DFT results

## tetragonal intermetallic CoPtNi₂ in P4/mmm
PET-OMat-S (machine-learned potential) results
elastic constant C44: 131.0 GPa
Poisson's ratio (Hill average): 0.277
longitudinal speed of sound in a polycrystal: 4.956 km/s
transverse speed of sound in a polycrystal: 2.754 km/s
elastic Debye temperature: 397.3 K

## orthorhombic Bi₂GeS₂Te₂ in Imm2
PET-OMAD-S (machine-learned potential) results
formation energy: -0.15 eV per atom

## VRh in P4/mmm, -1% uniaxial strain along [100]
PET-OMat-S (machine-learned potential) results
volume: 13.6 Å³ per atom
observed: unstrained VRh (P4/mmm): volume 13.58 Å³/atom (diffraction)

## TiZr3S4Se4 in P3m1
HSE06+D3 results
volume: 23.6 Å³ per atom

## cubic intermetallic Ti₆PdPt in Pm-3
PBEsol results
remark: without LO-TO splitting
highest zone-center phonon frequency: 303 cm⁻¹

## monoclinic intermetallic Mo₅Cu in C2/m
r2SCAN results
density: 9.871 g/cm³
mean distance to the nearest neighbour: 2.592 Å
lattice constant a: 9.131 Å
lattice constant b: 2.592 Å
lattice constant c: 8.807 Å
β of the conventional cell: 118.7 °

## rhombohedral Mg₂Pb₃Se₂Te₃ in R3m
PET-OMat-S (machine-learned potential) results
formation energy: -0.64 eV per atom

## NiPtAuZn in P4/mmm, no spin
r2SCAN results
lattice constant a: 3.948 Å
lattice constant c: 7.257 Å
density: 15.15 g/cm³
mean distance to the nearest neighbour: 2.654 Å

## trigonal sodium lithium titanium fluoride (NaLiTiF₆) in P312
WC results
formation energy: -3.18 eV per atom

## tetragonal intermetallic IrNi₆Ag in P4/mmm
LDA results
net magnetic moment: 0.23 μB per atom

## triclinic magnesium titanium tin oxide (Mg₄TiSnO₈) in P-1
PET-OMat-S (machine-learned potential) results
volume: 12.6 Å³ per atom

## tetragonal Ca₄GeMg₄Si₃ in I4mm, under biaxial strain of +1.5% in the (001) plane
r2SCAN results
volume: 23.8 Å³ per atom

## NaCl-type chromium monocarbide
LDA results
remark: doubtful
shear modulus (Hill average): 180.8 GPa
Young's modulus (Hill average): 468.9 GPa
elastic constant C11: 749.0 GPa
elastic constant C12: 202.8 GPa
elastic constant C44: 136.3 GPa
Poisson's ratio (Hill average): 0.297

## tetragonal GeO₄Ti in I-4
MACE-MPA-0 (machine-learned potential) results
elastic constant C44: 6.89 GPa
Poisson's ratio (Hill average): 0.229
longitudinal speed of sound in a polycrystal: 3.621 km/s
transverse speed of sound in a polycrystal: 2.146 km/s
elastic Debye temperature: 257.6 K

## orthorhombic scandium indium aluminum nitride (ScIn₃AlN₅) in Imm2
r2SCAN results
volume: 14.2 Å³ per atom

## cubic strontium hafnium rhodium oxide (Sr₂HfRhO₆) in Fm-3m, under 10 GPa
r2SCAN results
volume: 12.2 Å³ per atom